monoclinic Ac2CoInO6 (C2/m)
functional: r2SCAN+U
net magnetic moment μ: 0.00 μB/atom

Pd2CdAs (Cmcm)
functional: DFT (r2SCAN)
ρ_calc: 9.78 g/cc
energy relative to competing phases: 61 meV/atom
crystal binding energy relative to isolated atoms: 3.39 eV atom⁻¹
DOS at the Fermi level: 0.35 per eV per atom

monoclinic LiMn2F6 (Pc)
functional: r2SCAN+U
elastic shear modulus: 29 GPa
Young's modulus (Y): 77 GPa

tetragonal LuOCl (P4/nmm), compare: structure
functional: RPBE against the same structure
RPBE energy relative to the lower-energy structure reported for its trial: 78 meV/atom

tetragonal CsPb2Cl5
functional: DFT (PBE)
volume per atom: 32.8 Å3/atom
measured: volume 30.19 Å³/atom (223 K, diffraction)

orthorhombic Cs3PtF (Cmcm)
functional: DFT (r2SCAN)
heat of formation: -1.18 eV atom⁻¹

Cs2PbBr6 (Fm-3m)
functional: HSEsol
volume per atom: 36.0 Å3/atom

orthorhombic CsZnAsO4 (Pna21)
functional: hybrid DFT (HSE06)
theoretical band gap E_g: 5.22 eV

trigonal NiSnWO6 (P312)
functional: r2SCAN+U
ρ_calc: 7.40 g/cc
energy relative to competing phases: 191 meV/atom

RbCuSe (Pmma)
functional: r2SCAN+rVV10
volume per atom: 28.7 Å3/atom

Ca2TiSiO6 (I4/m)
functional: hybrid DFT (HSE06)
net magnetic moment μ: 0.00 μB/atom

hexagonal Cs3AuO (P63/mmc)
functional: DFT (r2SCAN)
ρ_calc: 5.38 g/cc
energy relative to competing phases: -36 meV/atom
crystal binding energy relative to isolated atoms: 2.51 eV atom⁻¹

rhombohedral ordered CsHg0.5Zn0.5F3 (R-3m)
functional: DFT (r2SCAN)
ε_∞ (r2SCAN): 2.61

orthorhombic LuPtC2 (Amm2)
functional: DFT (r2SCAN)
volume per atom: 13.2 Å3/atom

tetragonal CuPdO2 (I41/amd)
functional: DFT (r2SCAN)
volume per atom: 11.6 Å3/atom

tetragonal K2CoPtF6 (P4/m)
functional: r2SCAN+U
theoretical band gap E_g: 1.80 eV

tetragonal SrLu2BeO5 (I4/mcm)
functional: DFT (r2SCAN)
net magnetic moment μ: 0.00 μB/atom

rhombohedral Cs2KAg3Sb2 (R-3m)
functional: hybrid DFT (HSE06)
theoretical band gap E_g: 1.87 eV

CrVWO6 (P42nm)
functional: DFT (r2SCAN)
max. atomic moment: 2.38 μ_B
saturation magnetization: 0.00 T
E(lowest non-FM order) − E(FM): -11 meV per magnetic atom

hexagonal KVCl3 (P63/mmc)
functional: PBEsol+DMFT at 600 K, paramagnetic
maximum root-mean-square z component of the instantaneous local moment in DMFT: 3.01 μ_B
max. long-lived local moment m_z (DMFT, PM phase): 2.9 μ_B
E_g (DMFT, paramagnetic): 2.7 eV

monoclinic HgAl2Te4 (C2/m)
functional: hybrid DFT (HSE06)
theoretical band gap E_g: 2.01 eV

monoclinic Li4AlSbO6 (C2)
functional: hybrid DFT (HSE06)
theoretical band gap E_g: 6.01 eV

orthorhombic AgNbMoO6 (Pnma)
functional: r2SCAN+rVV10
net magnetic moment μ: 0.00 μB/atom

Nb3Sb (Pm-3n)
functional: DFT (r2SCAN)
compression modulus: 180 GPa

Tl2MnSe4 (I-42d), transition: Néel
functional: r2SCAN fit to orders
θ_CW (fit to energies of magnetic configurations): -162 K
magnon band width W_mag (fit to spin configurations): 13 meV
spin-wave velocity v_sw from exchange constants fitted to different magnetic orders: 7.7 km s⁻¹

hexagonal AuCrSe2 (P63/mmc)
functional: DFT (r2SCAN)
volume per atom: 22.5 Å3/atom

Pd3Pb (Pm-3m)
functional: DFT (r2SCAN)
heat of formation: -0.31 eV atom⁻¹
measured: formation enthalpy -118.4 kJ/mol (high-temperature direct synthesis calorimetry)

tetragonal MgCoTe2 (I-42d)
functional: r2SCAN+rVV10
ρ_calc: 4.73 g/cc
energy relative to competing phases: 131 meV/atom
crystal binding energy relative to isolated atoms: 3.41 eV atom⁻¹

Li2CuRe3O12 (P-1)
functional: DFT (r2SCAN)
heat of formation: -1.78 eV atom⁻¹

cubic ordered TlI0.75Br0.25 (Im-3m)
functional: hybrid DFT (HSE06)
theoretical band gap E_g: 2.24 eV

tetragonal NaMg2AlS4 (I-42m)
functional: DFT (r2SCAN)
net magnetic moment μ: 0.00 μB/atom

tetragonal AgGdS2 (I41md)
functional: r2SCAN+rVV10
max. atomic moment: 6.95 μ_B
saturation magnetization: 0.00 T
E(lowest non-FM order) − E(FM): -5 meV per magnetic atom